Crystal  Space group  Case  Functional  Remark  Result  experimental value
tetragonal La$_2$ScFeO$_6$  #123  -  DFT (PBE)  doubtful  max. atomic spin moment m$_s$ 2.174 μB  -
hexagonal FeNbS$_4$  #187  collinear AFM, moments changing sign from one (10$\bar{1}$0) plane to the next  PBE+D3(BJ)  -  mean density of states in a window of roughly ±0.4 eV centred on E$_F$ 0.657 states/eV per atom; max. atomic spin moment m$_s$ 1.434 μB; energy relative to the ferromagnetically initialized state 47.60 meV per Fe atom  -
orthorhombic Mg$_2$Cu$_3$O$_5$  #44  -  r2SCAN meta-GGA  -  mass density 4.636 g/cm³; average nearest-neighbor distance 1.934 Å; lattice parameter along the a axis 3.209 Å; b-axis lattice constant 15.78 Å; length of lattice vector c 4.516 Å; mean distance d$_{avg}$ of the 4 nearest atoms from the Cu site 1.947 Å  -
monoclinic CrS$_2$O$_6$  #14  -  PBE+U  -  magnetic moment 0.2 μB/atom  -
Pd5NiGe3  Amm2  +1.2% uniaxial strain along [010]  DFT (PBE)  -  mean density of states in a window of roughly ±0.2 eV centred on E$_F$ 0.234 states/eV per atom  -
FePtPdNi  Pmmm  -  SevenNet-0 (machine-learned potential)  -  mean atomic volume 14 Å3/atom  -
trigonal Pt$_2$CuAl$_6$  #164  at p = 4 GPa  TPSS  -  mean density of states in a window of roughly ±0.2 eV centred on E$_F$ 0.331 states/eV per atom  -
orthorhombic ordered TaSi$_{0.5}$Ge$_{0.5}$  #25  uniaxially strained by +0.5% along [010]  WC  -  mean density of states in a window of roughly ±0.2 eV centred on E$_F$ 0.360 states/eV per atom; avg. Fermi velocity v$_F$ 6.969 10⁵ m/s  -
HfGeSi2O8  Pm  -  DFT (PBE)  -  direction-averaged hole mass m$_h$ (harmonic mean) 1.654 m_0  -
fluorite-type purple plague  -  at p = 1.5 GPa  rSCAN  -  mean atomic volume 18 Å3/atom  AuAl2 (Fm-3m) at ambient pressure: volume 18.00 Å³/atom (diffraction)
monoclinic AuAg  #6  -  EAM (force field)  -  mean atomic volume 17 Å3/atom  -
trigonal TiSnS$_4$  #156  +1% (0001) biaxial strain  PBE+D3(BJ)  -  mean atomic volume 21 Å3/atom  -
tetragonal Ba$_2$ZrSnO$_6$  #123  +2.4% (001) biaxial strain  DFT (PBE)  -  lattice parameter along the a axis 4.314 Å; length of lattice vector c 8.249 Å; mass density 6.279 g/cm³; average nearest-neighbor distance 2.277 Å; shortest center-to-vertex distance in the Sn coordination polyhedron 2.045 Å; first-shell Sn bond distance (max.) 2.157 Å  -
GeSb2Te4  R-3m  -  rVV10  -  mean density of states in a window of roughly ±0.2 eV centred on E$_F$ 0.295 states/eV per atom; relative total energy (I$\bar{4}$m2 phase taken as zero) -1.46 meV/atom  -
tetragonal Ag$_2$InGaTe$_4$  #82  -  r2SCAN meta-GGA  -  G$_{VRH}$ 15.78 GPa; Hill Young's modulus E$_H$ 42.27 GPa; elastic stiffness coefficient c$_{11}$ 57.38 GPa; elastic stiffness coefficient c$_{12}$ 36.55 GPa; elastic stiffness coefficient c$_{13}$ 37.62 GPa  -
rhombohedral PdNi  #166  +1.5% (0001) biaxial strain  DFT (PBEsol)  doubtful: it includes the strain energy of another functional's geometry  strain energy 20.10 meV/atom  -